DFT results

## C40 tantalum disilicide, (0001) facet, 6.6 Å thick
PW91 results
near-Fermi-level density of states (DOS, window half-width ≈ 0.2 eV): 0.815 states/eV per atom

## Al$_3$PAs$_2$ (P3m1), (11-20) facet, 7.9 Å thick
PBE results
EA: 4.38 eV

## orthorhombic magnesium silicon nitride (Pna2$_1$)
r2SCAN results
lattice parameter a: 5.269 Å
b-axis lattice constant: 6.447 Å
lattice constant c: 4.982 Å
observed: a = 5.272, b = 6.473, c = 4.986 Å (300 K, time-of-flight neutron powder diffraction, on the paper's own axes)

## Ta2O5 (Pmmn), (010) surface, 13.1 Å film
optB86b-vdW results
remark: doubtful: it includes the strain energy of another functional's geometry
surface energy γ: 0.93 J m-2

## In$_6$P$_5$Sb (Pm), substitutional Pb on the In site (site 6 of 6), 1/12 substitution
PBE results
ΔE$_{sub}$: 1.21 eV

## Fe2PBr (P4mm), sheet, 3 layers
PBE+D3(BJ) results
magnetic moment: 1.15 μB per atom

## baddeleyite-type hafnium oxide, (001) facet, 5.2 Å thick
PBEsol results
ionization potential (IP): 7.18 eV

## InGaAlP$_3$ (P3m1), neutral P vacancy defect (next to 3 Al and 1 Ga), 36 atoms/cell
PBE results
remark: doubtful
total spin moment m$_s$ of the cell: 0.334 Bohr magnetons
maximum spin magnetic moment on a single atom: 0.022 Bohr magnetons

## CuSe$_2$ (copper diselenide) (Pnnm), (010) facet, 15.3 Å thick
PBEsol results
surface energy γ: 0.29 J m-2

## CaMg$_7$Si$_4$ (P-43m)
PBE results
conduction-band effective mass: 0.22 m₀

## ordered WS$_{1.5}$Te$_{0.5}$ (Pmn2$_1$), two-dimensional crystal, 2 layers thick
PBE0@PBE results
remark: doubtful
ionization potential (IP): 6.34 eV

## Si$_2$CN$_4$ (Aea2), (100) facet, 5.5 Å thick
PBE0@PBE results
EA: 2.00 eV

## HfAgGa$_2$ (P4/mmm), substitutional Pt on the Ag site, with 12.5% platinum
PBE results
lattice parameter a: 4.196 Å
lattice constant c: 3.976 Å
doped-site bond distance d$_{avg}$, averaged over the 12 nearest neighbours: 2.881 Å
relative variation of the volume per atom: -0.519 %

## YSc$_3$InN$_5$ (R3m), substitutional Si on the N site (site 4 of 5), 1/15 substitution
r2SCAN results
ΔE$_{sub}$: 6.57 eV

## NiCu (P-6m2), Fe substituting for Ni (site 3 of 3), 20% Fe
PBEsol results
lattice parameter a: 2.474 Å
lattice constant c: 20.59 Å
doped-site bond distance d$_{avg}$, averaged over the 12 nearest neighbours: 2.508 Å

## matlockite-type yttrium oxychloride, (100) facet, 3.9 Å thick
PBE results
ionization potential (IP): 7.22 eV

## Ti3CN2 (Immm), (001) surface, 18.0 Å film
PBE results
remark: doubtful: it includes the strain energy of another functional's geometry
surface energy γ: 2.55 J m-2

## Ba2TiRuO6 (P4/mmm)
LDA results
near-Fermi-level density of states (DOS, window half-width ≈ 0.4 eV): 0.377 states/eV per atom
maximum spin magnetic moment on a single atom: 0.002 Bohr magnetons

## NbMoN$_2$ (P-6m2), (11-20) facet, 4.4 Å thick
PBEsol results
surface energy γ: 2.17 J m-2

## A-type lutetium oxide (P-3m1), (10-11) facet, 10.9 Å thick
MACE-MPA-0 (machine-learned potential) results
surface energy γ: 1.67 J m-2

## Mn$_2$NiAg (P4/mmm)
PW91 results
remark: doubtful: it includes the strain energy of another functional's geometry
enthalpy of formation: 0.07 eV per atom

## Nb2S3Te (Pmn21), neutral Nb vacancy (5-fold site), 24-atom cell
r2SCAN results
near-Fermi-level density of states (DOS, window half-width ≈ 0.4 eV): 0.431 states/eV per atom

## TiIrSi$_2$ (Pmc2$_1$)
PET-OMat-S (machine-learned potential) results
incompressibility: 173 GPa

## LiPt (Pm-3m), neutral Li vacancy defect, 32-atom supercell, Pt-rich conditions
PBE results
E$_{form}$: 1.00 eV